With SevenNet-l3i5 (machine-learned potential), we obtain for RuNi2Si6 in I4/mmm a volume of 13.9 Å³/atom.
Calculations on Al₂AsP in P4̄m2 with PET-OMAD-S (machine-learned potential) yield a volume of 21.6 Å³/atom.
With DFT (r2SCAN), we obtain for WMo₂Al in Ama2 (under uniaxial strain of +2.4% in the [001] direction) a volume of 15.4 Å³/atom.
Calculations on Ni3Cu in I4/mmm (-1.5% uniaxial strain along [110]) with SevenNet-l3i5 (machine-learned potential) yield a volume of 10.9 Å³/atom.
Experiment gives unstrained Cu2ZnSnSe4 (I-42m) a volume of 22.93 Å³/atom (diffraction). With PET-MAD-S 1.6+D3(BJ) (machine-learned potential), we obtain for copper zinc tin selenide in I4̄2m (under uniaxial strain of +0.8% in the [100] direction) a volume of 22.8 Å³/atom.
Calculations on FePd₂PtNi₄ in P4mm (under uniaxial strain of +0.75% in the [001] direction) with EAM (force field) yield a volume of 12.4 Å³/atom.
With DFT (PBE), we obtain for PdNi in P6̄m2 (spins antiparallel between neighbouring (101̄0) planes) a volume of 13.4 Å³/atom.
Experimentally, KTcO4 (I41/a) at ambient pressure has a volume of 16.99 Å³/atom (diffraction). With DFT (PBE), we obtain for potassium tetraoxotechnetate(VII) in I4₁/a (pressure: 3 GPa) a volume of 16.3 Å³/atom.